DFT results

TiAuAl in I4mm, no. 107, (110) face, 4.1 Å film | HSE | work function φ: 4.5 eV
HfCrAl₄ in Pmma, no. 51, substitutional Sc impurity at the Hf site, 25% Sc | BLYP | D(E) averaged from about 0.4 eV below to about 0.4 eV above EF: 0.585 states/eV per atom | spin polarisation near the Fermi level: -6.74 % | net magnetic moment of the simulation cell (spin only): 4.444 μB | maximum site-projected spin moment: 1.310 μB
TaRu₃Si₂ in P4/mmm, no. 123, neutral Ta antisite on the Ru site (14-fold site), 24-atom cell, from the pure elements | r²SCAN | E_form: 1.9 eV
Ca₆SeTe₅ in C2/m, no. 12 | HISS | calculated lowest direct bandgap: 3.368 eV
NpRu₂Si₂ in I4/mmm, no. 139, (100) face, 4.1 Å film | GGA-PBEsol | γ_surf: 2.3 J/m2
Sc₆Sn₂O, (0001)-oriented film, about 10 Å thick (on the ordered crystal's own axes), with Y for the outermost Sc | GGA-PBEsol | average nearest-neighbor distance: 2.440 Å | thickness excluding van der Waals radii: 8.142 Å | minimum distance d_min from a substitution site to any atom in the rest of the slab: 2.370 Å
Nb2Sn2S7Se in P3m1, neutral S-on-Sn antisite (site 2 of 2), 36-atom cell, from the pure elements | rVV10 | E_form: 2.3 eV
SnTi₃O₇ in P2₁/m, no. 11, substitutional Bi impurity at the Sn site, 1 in 4 | PET-OMat-S (machine-learned potential) | substitution energy E_sub: 0.5 eV
MnCuGa in P6̄m2, no. 187, (112̄0) face, 8.1 Å film | PET-OMat-S (machine-learned potential) | γ_surf: 1.3 J/m2
delafossite CuInO₂, substitutional Al impurity at the In site, 1 in 7 | HSE (remark: doubtful: it includes the strain energy of another functional's geometry) | substitution energy E_sub: -3.3 eV
SrScCuSeTe₂ in Cmcm, no. 63 | HSE | calculated electronic band gap: 1.1 eV
Hf₃ZrCo₄ in R3̄m, no. 166, neutral Co antisite on the Zr site, 32-atom cell | r2SCAN+rVV10 | D(E) averaged from about 0.4 eV below to about 0.4 eV above EF: 0.419 states/eV per atom | spin polarisation near the Fermi level: 63.72 % | net magnetic moment of the simulation cell (spin only): 17.24 μB | maximum site-projected spin moment: 2.149 μB
AuAg₂In in I4/mmm, no. 139 | PET-OMat-S (machine-learned potential) | bulk modulus B0: 86 GPa
AlB₂P₂As, (100)-oriented film, about 9 Å thick (on the ordered crystal's own axes), with Sb for the outermost As | mTASK | work function φ: 4.4 eV
MnCdAl₄O₈ in F4̄3m, no. 216 | PBEsol+DMFT | max. long-lived d moment (PM state): 4.838 μB | maximum short-time (τ = 0) d-shell moment: 4.854 μB
TaMn3 in P3m1, Mo substituting for Ta (next to 13 Mn and 3 Ta), 1 in 9 | GGA-PBEsol (remark: not the ground state; doubtful) | D(E) averaged from about 0.4 eV below to about 0.4 eV above EF: 1.289 states/eV per atom | spin polarisation near the Fermi level: -7.12 % | net magnetic moment of the simulation cell (spin only): 8.447 μB | maximum site-projected spin moment: 2.799 μB
Ti4Ni2P3 in Amm2, (010) surface, 5.4 Å film | HSE (remark: doubtful: it includes the strain energy of another functional's geometry) | γ_surf: 2.4 J/m2
ScCoNiGa in F4̄3m, no. 216 | r²SCAN | D(E) averaged from about 0.4 eV below to about 0.4 eV above EF: 0.337 states/eV per atom | spin polarisation near the Fermi level: 48.89 % | maximum site-projected spin moment: 1.221 μB
Y5Zn in P4/mmm, (101) surface, 10.2 Å film | GGA-PBEsol | average nearest-neighbor distance: 3.177 Å | separation of the film's two opposite outermost atomic planes: 8.819 Å | minimum distance between any two atoms: 2.974 Å
HfZrTiTe₆ in Cm, no. 8 | r2SCAN+D3(BJ) | formation energy: -0.9 eV/atom
LaPd₄Ge₂ in P4₂/mnm, no. 136 | MS-B86bl | calculated electronic band gap: 0.0 eV
NaBa₃SbO₆ in R3̄c, no. 167, neutral vacant Ba site, 44-atom cell | r²SCAN | net magnetic moment of the simulation cell (spin only): 2 μB | maximum site-projected spin moment: 0.165 μB
GaAl₂BP₄ in P3m1, no. 156, (112̄0) face, 5.5 Å film | HSE | calculated electronic band gap: 1.0 eV
Ag₃AsO₄ in R3c, no. 161, substitutional S impurity at the O site (1-fold site), 1 in 16 | r2SCAN+rVV10 | calculated maximum gap around the Fermi energy: 0.485 eV | calculated energy of the lowest unoccupied state relative to the highest occupied state: 0.485 eV [lab value: undoped Ag3AsO4 (P-43n): band gap 1.55 eV (powder, diffuse reflectance)]